At the PET-MAD-S 1.6 (machine-learned potential) level, Ca2YGa3 (P4/mmm) (remark: without LO-TO splitting) shows a top optical phonon of 193 cm-1.
At the DFT-LDA level, BaGeF$_6$ (#225) (remark: without LO-TO splitting) shows a top optical phonon of 641 cm-1.
According to PET-OMAD-S (machine-learned potential), PbSi$_7$C$_8$ (#216) (remark: without LO-TO splitting) has a top optical phonon of 815 cm-1.
According to PET-OMat-S (machine-learned potential), B19 TiPt (under uniaxial strain of +3% in the [001] direction) (remark: without LO-TO splitting) has a top optical phonon of 239 cm-1.
At the GGA-PBEsol level, MgHgSn2As4 (I-4) (remark: without LO-TO splitting) shows a top optical phonon of 284 cm-1.
According to PET-MAD-S 1.6 (machine-learned potential), TiPt$_4$Al (#65) (+2% (001) biaxial strain) (remark: without LO-TO splitting) has a top optical phonon of 361 cm-1.
At the r2SCAN meta-GGA level, BaGa (R-3m) (-1.5% uniaxial strain along [11-20]) (remark: without LO-TO splitting) shows a top optical phonon of 217 cm-1.
At the PET-MAD-S 1.6+D3(BJ) (machine-learned potential) level, Rb$_2$AuH$_5$ (#107) (+3.6% (001) biaxial strain) (remark: without LO-TO splitting) shows a top optical phonon of 2104 cm-1.
At the GGA-PBEsol level, LaCuSe$_2$ (#51) (remark: without LO-TO splitting) shows a top optical phonon of 305 cm-1.
At the GGA-PBEsol level, PtCu2 (Fm-3m) (remark: without LO-TO splitting) shows a top optical phonon of 203 cm-1.
According to MACE-MPA-0+D3(BJ) (machine-learned potential), H (#139) (remark: without LO-TO splitting) has a top optical phonon of 4361 cm-1. In experiments on H2 (P63/mmc), the highest zone-centre phonon is 4150 cm⁻¹ (coherent Raman spectroscopy of the Q1(0) vibron).
At the SevenNet-0 (machine-learned potential) level, AgFe2IO6 (R3) (remark: without LO-TO splitting) shows a top optical phonon of 647 cm-1.